Calculated properties

Experimentally, unstrained SiO2 (P42/mnm) has an optical gap of 8.75 eV (single crystal, 290 K, optical absorption threshold). We ran HSE06+D3(BJ) on high quartz (SiO2) ((0001) in-plane biaxial strain of -1.6%) and found that its calculated direct gap Eg,dir is 7.623 eV. We ran CHGNet 0.3.0 (machine-learned potential) on rhombohedral perovskite NbKO3 ((0001) in-plane biaxial strain of -1%) and found that its elastic strain energy is 1.770 meV per atom and its mean in-plane stress (negative in compression) is -2.095 GPa. When AgGaSeTe (P3m1) is calculated with GGA-PBEsol, the cell volume per atom is 22.0 Å3/atom. When ZnSnSe2 (Pm) is calculated with BLYP (remark: doubtful), the hole effective mass mh* harmonically averaged over directions is 0.681 m_e. When AlGaIn2SbAs3 (Pmm2, no. 25) (under uniaxial strain of -1% in the [010] direction) is calculated with GW (G0W0 from PBE), the calculated Eg is 0.77 eV. We ran GW (G0W0 from LDA) on LiH (Fm-3m, no. 225) (under uniaxial strain of +1.6% in the [111] direction) and found that its calculated direct gap Eg,dir is 4.640 eV. When VNb2TaO10 (Pm, no. 6) (under uniaxial strain of +1% in the [010] direction) is calculated with GGA-PBEsol, the me* is 1.82 m_e. We ran GGA-PBEsol on SnGe9 (Imm2, no. 44) (under uniaxial strain of +0.75% in the [100] direction) and found that its first-shell Ge bond distance (max.) is 2.630 Å and its mean ε_trans is -0.173 %. We ran GGA-PBEsol on CoMn2 (Fmmm, no. 69) and found that its cell volume per atom is 10.6 Å3/atom. When Sn8SiC (Imm2, no. 44) is calculated with PET-OMAD-S (machine-learned potential), the elastic Debye temperature θD is 186.5 K. As measured, CdTe (F-43m) has a highest zone-centre phonon of 141 cm⁻¹ (Raman scattering). We ran GGA-PBEsol on zinc-blende CdTe (F-43m) (remark: without LO-TO splitting) and found that its top zone-centre optical mode is 143 cm⁻¹. When Sn4Se3S (Pm-3m) (+1.2% biaxial strain in the (111) plane) is calculated with GGA-PBE, the cell volume per atom is 27.4 Å3/atom. When Ti3SrBa2O9 (P3m1, no. 156) is calculated with GGA-PBEsol (remark: doubtful: it includes the strain energy of another functional's geometry), the formation enthalpy is -3.19 eV per atom. When AuBa2SbS4 (Pmmm, no. 47) (at a pressure of 0.5 GPa) is calculated with GGA-PBE (remark: doubtful: it relaxed to a cell whose proportions differ from the given one's by over 8%), the calculated Eg is 0.00 eV. We ran GGA-PBE on TaLuO4 (P-4m2, no. 115) (remark: doubtful) and found that its me* is 0.71 m_e. We ran HSE06@PBE on Be2KBO3Cl2 (R32, no. 155) and found that its calculated Eg is 7.04 eV. When SnPt2Se6 (P-3m1) (-1.6% uniaxial strain along [1-100]) is calculated with PBE+D3(BJ), the cell length a is 3.756 Å, the lattice constant c is 15.73 Å, the crystal density is 8.402 g/cc, the average distance from each atom to its closest neighbor is 2.581 Å, the shortest center-to-vertex distance in the Pt coordination polyhedron is 2.513 Å and the first-shell Pt bond distance (max.) is 2.535 Å. When GeSiO4 (Cmmm, no. 65) is calculated with GGA-PBEsol, the calculated direct gap Eg,dir is 3.039 eV. We ran rev-vdW-DF2 on SnHg4Se4Te (R3m, no. 160) and found that its cell volume per atom is 25.3 Å3/atom. We ran WC on NiFe7 (Cmmm) (on the lattice of NiCu7) and found that its electronic DOS in a window of about ±0.2 eV centered on the Fermi energy is 1.296 states/eV per atom, its spin polarisation in the vicinity of the Fermi level is -40.85 % and its maximum site-projected spin moment is 2.530 Bohr magnetons. We ran DFT-LDA on AlInRb6O6 (Cm, no. 8) and found that its calculated Eg is 1.74 eV. When TaNbP2 (Pmc21) is calculated with GGA-PBE, the cell volume per atom is 16.0 Å3/atom. We ran GGA-PBE on Sn4NiLi (I4/mcm, no. 140) and found that its formation enthalpy is -0.17 eV per atom. We ran WC on V2MgO6 (C2/m, no. 12) (at a pressure of 10 GPa) and found that its calculated direct gap Eg,dir is 2.824 eV. We ran DFT-LDA on In2PSb (P3m1, no. 156) (under uniaxial strain of +0.5% in the [0001] direction) and found that its softest optical mode frequency at q = 0 (negative if unstable) is 35.53 cm⁻¹. We ran r2SCAN+rVV10 on MgGe2HfO5 (P3m1, no. 156) and found that its hole effective mass mh* harmonically averaged over directions is 4.286 m_e. When Al4P3As (Cm, no. 8) is calculated with PBE+D3 (remark: doubtful: it includes the strain energy of another functional's geometry), the formation enthalpy is -0.60 eV per atom. When PbZnNCl (P3m1) (+3% biaxial strain in the (0001) plane) is calculated with rev-vdW-DF2, the cell volume per atom is 23.8 Å3/atom. When SnHfSr2O6 (I4/m, no. 87) is calculated with GGA-PBEsol, the cell length a is 5.698 Å, the lattice constant c is 8.221 Å, the crystal density is 7.073 g/cc, the average distance from each atom to its closest neighbor is 2.164 Å, the shortest center-to-vertex distance in the O coordination polyhedron is 2.052 Å and the first-shell O bond distance (max.) is 2.060 Å. When Ba2TiNbO6 (P4/mmm) (at 5 GPa) is calculated with GGA-PBEsol, the cell volume per atom is 12.7 Å3/atom. As measured, Mg2Ge (CaF2 type, Fm-3m) at ambient pressure has an electron mass of 0.18 m_e (lowest conduction subband at X). When antifluorite Mg2Ge (at a pressure of 2 GPa) is calculated with GLLB-SC, the me* is 0.24 m_e. We ran GGA-PBEsol on MoFeBa2Se6 (I4/m, no. 87) (at a pressure of 6 GPa) (remark: doubtful) and found that its relative change in volume ΔV/V0 is -8.695 %.